Simulation summary

CdO [Pm-3m] was studied in r2SCAN, where its average volume per atom equals 12.1 Å³ per atom. When CdO (Fm-3m) is measured, the volume is 12.95 Å³/atom (diffraction).
Within r2SCAN, cubic La3In2Ga3O12 (lanthanum indium gallium oxide) [Ia-3d, cubic] is found to have an average volume per atom of 13.6 Å³ per atom.
hexagonal Fe6ZnGe6 (iron zinc germanide) [P6/mmm, hexagonal] was studied in r2SCAN, where its average volume per atom equals 13.9 Å³ per atom.
Within r2SCAN, trigonal Sc-Zr-Ir compound Sc2ZrIr2 [P-3m1, trigonal] is found to have an average volume per atom of 19.9 Å³ per atom.
monoclinic NaGeTeO5 [C2/c, monoclinic] was studied in r2SCAN, where its average volume per atom equals 13.2 Å³ per atom.
monoclinic Mn-Pd-Au compound Mn2Pd3Au2 [C2/m, monoclinic] was studied in r2SCAN, where its average volume per atom equals 15.7 Å³ per atom.
Within r2SCAN, hexagonal Ca-Ag-Al compound CaAg6Al4 [P-6m2, hexagonal] is found to have an average volume per atom of 18.6 Å³ per atom.
Within r2SCAN, LaSc(PO4)2 [P-3m1] is found to have an average volume per atom of 13.4 Å³ per atom.
cubic Mg3Pt4B3 (magnesium platinum boride) [I-43d, cubic] was studied in r2SCAN, where its average volume per atom equals 12.9 Å³ per atom.
Within r2SCAN+rVV10, triclinic C19H18O3 [P-1, triclinic] is found to have an average volume per atom of 9.0 Å³ per atom.
Within r2SCAN+rVV10, AgCd2GaSe4 [Pm] is found to have an average volume per atom of 26.8 Å³ per atom.
rhombohedral Sc8CS3 [R-3m, rhombohedral] was studied in r2SCAN, where its average volume per atom equals 20.0 Å³ per atom.
Within r2SCAN, Rb3B6O10Br [R3m] is found to have an average volume per atom of 13.9 Å³ per atom.
Within r2SCAN+U, trigonal Tl3SrNi2F9 (thallium strontium nickel fluoride) [P-3m1, trigonal] is found to have an average volume per atom of 15.8 Å³ per atom.
K2HfBr6 [P21/c] was studied in r2SCAN+rVV10, where its average volume per atom equals 32.0 Å³ per atom.
monoclinic Hg2PdNpO6 (mercury palladium neptunium oxide) [C2/m, monoclinic] was studied in r2SCAN, where its average volume per atom equals 13.9 Å³ per atom.
Within r2SCAN+rVV10, Ba2YMg2Bi4 [C2/m] is found to have an average volume per atom of 33.6 Å³ per atom.
Within r2SCAN, monoclinic Ba-Ca-Pd compound BaCa3Pd [Cm, monoclinic] is found to have an average volume per atom of 40.0 Å³ per atom.
tetragonal Ti2Ge (titanium germanide) [I4/mcm, tetragonal] was studied in r2SCAN, where its average volume per atom equals 16.1 Å³ per atom.
Within r2SCAN, K2CuF4 [I4/mmm] is found to have an average volume per atom of 15.2 Å³ per atom. As measured, it has a volume of 15.64 Å³/atom (diffraction).
monoclinic C12H6O3 [C2/c, monoclinic] was studied in r2SCAN+rVV10, where its average volume per atom equals 9.6 Å³ per atom. When it is measured, the volume is 10.12 Å³/atom (200 K, diffraction).
orthorhombic La3Al3Si2 (lanthanum aluminum silicide) [Cmcm, orthorhombic] was studied in r2SCAN, where its average volume per atom equals 25.0 Å³ per atom.
monoclinic TaNi2Te2Se [P21/m, monoclinic] was studied in r2SCAN+rVV10, where its average volume per atom equals 21.6 Å³ per atom.
orthorhombic PuPO [Cmcm, orthorhombic] was studied in r2SCAN, where its average volume per atom equals 16.5 Å³ per atom.
hexagonal MgFe6P4 (magnesium iron phosphide) [P-6m2, hexagonal] was studied in r2SCAN, where its average volume per atom equals 12.0 Å³ per atom.
hexagonal Pd-Zn compound PdZn5 [P-62m, hexagonal] was studied in r2SCAN, where its average volume per atom equals 13.9 Å³ per atom.
Within r2SCAN, orthorhombic Pt-Cu-In compound Pt3Cu2In [Cmmm, orthorhombic] is found to have an average volume per atom of 14.7 Å³ per atom.
trigonal Zr4Bi2AsP [P-3m1, trigonal] was studied in r2SCAN, where its average volume per atom equals 22.6 Å³ per atom.
Within r2SCAN, tetragonal MgInGaS4 (magnesium indium gallium sulfide) [I-4, tetragonal] is found to have an average volume per atom of 23.6 Å³ per atom.
C12H14Br2CdN2 [P21/c] was studied in r2SCAN+rVV10, where its average volume per atom equals 10.7 Å³ per atom.
Within r2SCAN+U, KAgUCl6 [P-31c] is found to have an average volume per atom of 31.8 Å³ per atom.
tetragonal Hf-Pd-Ga-Bi compound Hf2Pd2GaBi [I-42d, tetragonal] was studied in r2SCAN, where its average volume per atom equals 20.8 Å³ per atom.